Computed values

Tb$_3$Cu$_3$Sb$_4$ (space group I$\bar{4}$3d, No. 220), at 300 kelvin by r²SCAN → median mean free path of heat-carrying phonons 33 nm, median group velocity v$_g$ of the heat carriers 2.2 km/s, median phonon scattering time for heat-carrying modes 11 ps
Bi2FeAlO6 (space group R3) by r2SCAN+U → root-mean-square displacement of Bi along one axis at 0 K 0.032 Å, root-mean-square displacement of Fe along one axis at 0 K 0.039 Å, root-mean-square displacement of Al along one axis at 0 K 0.044 Å, root-mean-square displacement of O along one axis at 0 K 0.057 Å
A-site-ordered perovskite TbCu3Fe4O12 by r2SCAN+U → average volume per atom 10.0 Å3/atom; vs expt.: volume 9.81 Å³/atom (300 K, diffraction)
Nd4O4Se3 (space group Amm2) by r²SCAN → n (E ∥ a) 3.389, index of refraction for b-polarized light 2.342, refractive index for polarisation parallel to the c-axis 2.217
SrSbF$_7$ (space group P$\bar{1}$, No. 2), at 300 kelvin by r²SCAN → median mean free path of heat-carrying phonons 7.1 nm, median group velocity v$_g$ of the heat carriers 2.0 km/s, median phonon scattering time for heat-carrying modes 3.4 ps
CaAu$_2$SiTe$_4$ (space group I222, No. 23) by r2SCAN and r2SCAN+rVV10 → optical dielectric constant 8.70, n 2.95, double refraction 0.570, below-gap reflectance 0.244, electronic polarisability 42.1 Å³ per formula unit, highest polar LO phonon frequency 357 1/cm
SrZnSnSe$_4$ (space group Ama2, No. 40) by r2SCAN+rVV10 and r2SCAN → dimensionless Fröhlich hole–phonon coupling constant 1.57, polaronic binding energy of a hole 37 meV, polaron effective mass m$_p$* (holes) 1.2 m0, mean energy of the longitudinal polar phonons 23 meV
Ag$_6$ZrF$_{12}$ (space group R$\bar{3}$, No. 148) by r²SCAN → minimum zirconium–fluorine bond distance d$_{min}$ 2.02 Å, minimum silver–fluorine bond distance d$_{min}$ 2.20 Å